{"compound": "sphalerite zinc(II) selenide", "experiment": "longitudinal speed of sound = 4.27 km/s (298 K), transverse speed of sound = 2.46 km/s, Debye temperature = 273 K (cubic, 300 K)", "method": "Stillinger-Weber (force field)", "polycrystalline longitudinal elastic wave velocity vl [km/s]": 4.324, "transverse wave speed cT in a polycrystalline solid [km/s]": 2.262, "Debye temperature ΘD from the average sound velocity [K]": 265.7}
{"compound": "NbTaNa2O6", "space_group": "Fm-3m, no. 225", "method": "MACE-MPA-0 (machine-learned potential)", "volume per atom [Å³/atom]": 13}
{"compound": "Ti2PdMnO6", "space_group": "R3, no. 146", "method": "PET-OMat-S (machine-learned potential)", "volume per atom [Å³/atom]": 11}
{"compound": "VWC2", "space_group": "Pmm2, no. 25", "method": "PBE", "volume per atom [Å³/atom]": 10}
{"compound": "Sc2Ti2O7", "space_group": "C2/m", "method": "LDA+U", "volume per atom [Å³/atom]": 13}
{"compound": "Hg2STe", "space_group": "P6_3mc, no. 186", "method": "PBEsol", "volume per atom [Å³/atom]": 30}
{"compound": "Pt5W2Ta3", "space_group": "P4/mmm, no. 123", "system": "-2.25% biaxial strain in the (001) plane, other dimensions held", "method": "PBEsol", "mean nearest-neighbour distance [Å]": 2.697, "minimum first-shell coordination distance d_min of Pt [Å]": 2.697, "d_max from Pt to its first coordination shell [Å]": 2.817}
{"compound": "nickel diiodide", "system": "two-dimensional structure", "method": "PBE", "ionization potential (IP) [eV]": 5.3}
{"compound": "LuYO3", "space_group": "P3m1, no. 156", "method": "PBE", "low-frequency dielectric constant": 22}
{"compound": "orthorhombic nickel monogermanide", "space_group": "Pnma, no. 62", "experiment": "volume = 13.40 Å³/atom (diffraction)", "method": "PET-OMAD-S (machine-learned potential)", "volume per atom [Å³/atom]": 13}
{"compound": "cubic K2PtBr6", "space_group": "Fm-3m", "system": "+2.4% shear strain between [110] and [001]", "method": "PBE", "remark": "doubtful", "directionally averaged hole effective mass (harmonic mean) [mₑ]": 1.223}
{"compound": "body-centered tetragonal zinc(II) oxide", "experiment": "ZnO (P63mc): shear modulus = 44.2 GPa, Young's modulus = 123 GPa", "method": "WC", "polycrystalline shear modulus in the Voigt-Reuss-Hill approximation [GPa]": 35.57, "modulus of elasticity (Hill average) [GPa]": 98.07, "C11 [GPa]": 151.8, "C12 [GPa]": 109.5, "C13 [GPa]": 123.7}
{"compound": "Pb2TiSnO6", "space_group": "Pmm2", "system": "+1.5% biaxial strain in the (001) plane, other dimensions held", "method": "LDA", "computed band gap [eV]": 1.9}
{"compound": "Sn2Ge2Se3Te", "space_group": "Pm", "method": "TASK", "computed smallest valence-to-conduction band gap at the same k-point [eV]": 1.155}
{"compound": "β-tin Si", "space_group": "I41/amd", "experiment": "Si (diamond, Fd-3m): highest zone-centre phonon = 519.5 cm⁻¹ (Raman)", "method": "RPBE", "remark": "without LO-TO splitting", "ω_max(Γ) [1/cm]": 324}
{"compound": "MnCoNi6", "space_group": "Pmm2", "system": "+4.5% uniaxial strain along [001], other dimensions held", "method": "PBE", "total magnetic moment per atom [μ_B/atom]": 1.1}